First-principles data

AgFeP (P6̄2m, #189) | PET-OMat-S (machine-learned potential) | lowest zone-center optical phonon frequency (negative if imaginary) -94.00 cm^-1
AgIn (R-3m) | r2SCAN+rVV10 (remark: doubtful: it includes the strain energy of another functional's geometry) | relative energy vs. the P4/mmm polymorph 4.33 meV atom⁻¹
In2Ga2N3As (Pm), -0.75% uniaxial strain along [100] | PBE | longest N bond length in the first coordination shell 2.259 Å
Sn2SSe3 (P-6m2), on the lattice of W2SSe3 | optB88-vdW | density of states within about 0.4 eV of the Fermi energy 0.515 states/eV per atom
Zr₂TaMoC₄ (C2/m, #12) | PBE | density of states within about 0.2 eV of the Fermi energy 0.356 states/eV per atom
Mo2SSe2Te (P3m1), +1.6% biaxial strain in the (0001) plane | PBE+D3(BJ) | theoretical direct band gap 0.655 eV
ordered Zr₀.₅Ti₀.₅O₂ (Pc, #7) | PET-MAD-S 1.6+D3(BJ) (machine-learned potential) | cell volume per atom 10.9 Å3/atom
VSnS₄ (Cmmm, #65), at a pressure of 1 GPa | LDA | theoretical electronic band gap 0.00 eV
KLi₂BN₂ (I4/mmm, #139), +1.5% biaxial strain in (110), no Poisson relaxation | PET-MAD-S 1.6 (machine-learned potential) | energy difference ΔE with respect to the unstrained lattice 2.453 meV atom⁻¹ | average in-plane stress (tensile positive) 2.212 GPa
pyrargyrite (Ag₃SbS₃), -0.8% equibiaxial strain in (0001) | PBEsol | lattice constant a 10.55 Å | unit-cell edge length c 9.244 Å | volumetric mass density 6.052 g/cc | avg. NN distance rNN 2.416 Å | distance from antimony to the closest atom in its first coordination shell 2.504 Å | longest Sb bond length in the first coordination shell 2.504 Å; vs lab value: unstrained Ag3SbS3 (R3c): a = 11.052, c = 8.718 Å (299 K, powder XRD), density 5.85 g/cm³
CoZnO2 (P3m1), P3m1 order with 33% unlike pairs | rigid-ion Morse (force field) | cell volume per atom 11.8 Å3/atom
LaTe (P6₃mc, #186) | LDA (remark: doubtful: it relaxed to a cell whose proportions differ from the given one's by over 8%) | formation enthalpy -0.92 eV per atom; vs lab value: LaTe (Fm-3m): formation enthalpy -279.2 kJ/mol, or -1.447 eV/atom (298 K, Knudsen effusion mass spectrometry)
Pd₂Ge (Pnma, #62) | PBE | density of states within about 0.4 eV of the Fermi energy 0.238 states/eV per atom
BaPbZr₂O₆ (Amm2, #38), +2.4% equibiaxial strain in (001) | HSE06@PBE | theoretical direct band gap 4.856 eV
Mn2Ag4GaSn (R-3m) | SCAN | net magnetization 1.08 Bohr magnetons per atom
ScInAlN₃ (Cc, #9) | PBE | lattice constant a 10.27 Å | b-axis length 5.910 Å | unit-cell edge length c 5.335 Å | volumetric mass density 4.694 g/cc | avg. NN distance rNN 1.988 Å